Calculated properties

KRbAu2 (Fm-3m), neutral Rb-on-K antisite, 32-atom cell, from the pure elements | DFT (PBE) (remark: doubtful) | formation energy: -0.01 eV
InGaAlSb3 (P3m1), (11-20) surface, 6.6 Å film | PBE+D3(BJ) | ionization energy: 4.60 eV
beta-Ga2O3 (C2/m) | r2SCAN meta-GGA | calculated widest gap near the Fermi level: 3.027 eV | calculated gap between filled and empty levels: 3.027 eV; vs observed: band gap 4.9 eV (monoclinic)
(11-20)-oriented MoZrN2 surface (No. 187), film thickness 5.5 Å | revPBE (remark: doubtful: it includes the strain energy of another functional's geometry) | surface energy: 0.87 J/m2
(11-20)-oriented GdKO2 surface (No. 166), film thickness 7.0 Å | DFT (PBEsol) | net magnetic moment: 1.75 μB/atom
nickel phosphorus trisulfide (NiPS3) (No. 12) | rev-vdW-DF2 | largest spin moment on one atom: 1.035 μB; vs observed: ordered moment 1.05 μB (monoclinic layered honeycomb, for Ni, quoted from earlier experiment)
MoNbS3Se, nanosheet | DFT (PBE) (remark: doubtful) | work function: 5.98 eV
magnesium silicon nitride (MgSiN2) (No. 156), point defect In_{Mg}, 1 of 9 replaced | DFT (PBEsol) (remark: doubtful) | net spin moment of the cell: 0.317 μB | largest spin moment on one atom: 0.011 μB
In3AlP4 (P-42m), Se substituting for P, under -2.4% of biaxial strain in the (001) plane, 6.25% Se | DFT (PBEsol) | calculated widest gap near the Fermi level: 1.095 eV | calculated gap between filled and empty levels: 0.000 eV; vs observed: In3AlP4 (alloy, P63mc): band gap 2.05 eV (nanostructure, 300 K, cathodoluminescence)
WCr2Si6 (C222), (001) surface, 6.4 Å film | r2SCAN meta-GGA (remark: doubtful: it includes the strain energy of another functional's geometry) | surface energy: 2.00 J/m2
CrWGe2Si2 (No. 38), point defect As_{Si} (next to 3 Cr, 5 Ge and 2 W), 1 of 12 replaced | DFT (PBE) | lattice constant a: 4.581 Å | lattice constant b: 4.584 Å | lattice constant c: 7.983 Å | mean distance from the doped site to its 10 nearest neighbours: 2.689 Å | change in volume per atom: 0.780 %
ordered Mg0.25Zn0.75O (No. 156) | PBEsol0 | calculated widest gap near the Fermi level: 3.477 eV | calculated gap between filled and empty levels: 3.477 eV; vs observed: Mg0.25Zn0.75O (alloy, wurtzite, P63mc): band gap 3.8 eV (film, 300 K, optical absorption)
(001)-oriented rock-salt manganese(II) oxide surface (No. 225), film thickness 6.5 Å | optB88-vdW (remark: not the ground state) | surface energy: 0.97 J/m2
ferrite (iron), (001) facet, film thickness 11.3 Å | RPBE | density of states within about 0.2 eV of the Fermi level: 0.954 states/eV per atom | spin polarisation near the Fermi level: -20.99 % | largest spin moment on one atom: 3.130 μB
Mn3Zn2O8 (No. 186), point defect Zn_{i}^0, supercell of 26 atoms | DFT (PBEsol) | largest shift of a host atom: 0.142 Å
TaTiSi2 (No. 187), point defect Ta_{Ti}^0, 36-atom supercell, referenced to the pure elements | PET-MAD-S 1.6 (machine-learned potential) | formation energy: 0.30 eV
(11-20)-oriented wurtzite zinc selenide surface, film thickness 11.9 Å | PBE+D3(BJ) | calculated smallest direct gap: 2.093 eV; vs observed: bulk ZnSe (wurtzite, P63mc): band gap 2.83 eV (300 K, direct)
Sn2AgCu2Co3 (No. 25) | PET-OMat-S (machine-learned potential) | bulk modulus: 116 GPa
(0001)-oriented beta-silicon nitride surface (No. 176), film thickness 4.4 Å | revPBE | electron affinity: 4.34 eV; vs observed: Si3N4 (amorphous): electron affinity 2 eV
(10-10)-oriented 2H-aluminum phosphide surface, film thickness 16.7 Å | MS2 | ionization energy: 5.92 eV
C15 Cr2Nb (No. 227) | TPSS (remark: doubtful: the average over energy may be far from the value at the Fermi level itself, and can even change the other way) | density of states within about 0.4 eV of the Fermi level: 1.001 states/eV per atom
AlIn5As5P (No. 25) | WC (remark: doubtful: it includes the strain energy of another functional's geometry) | energy of mixing from In5AlP6 and In5AlAs6 in the Pmm2 structure: 2.357 meV/atom
Ga3Al2P5 (R3m), (11-20) surface, 7.8 Å film | DFT (PBE) | electron affinity: 4.20 eV
(11-20)-oriented Nb2CO surface (No. 187), film thickness 4.5 Å | DFT-LDA | work function: 3.65 eV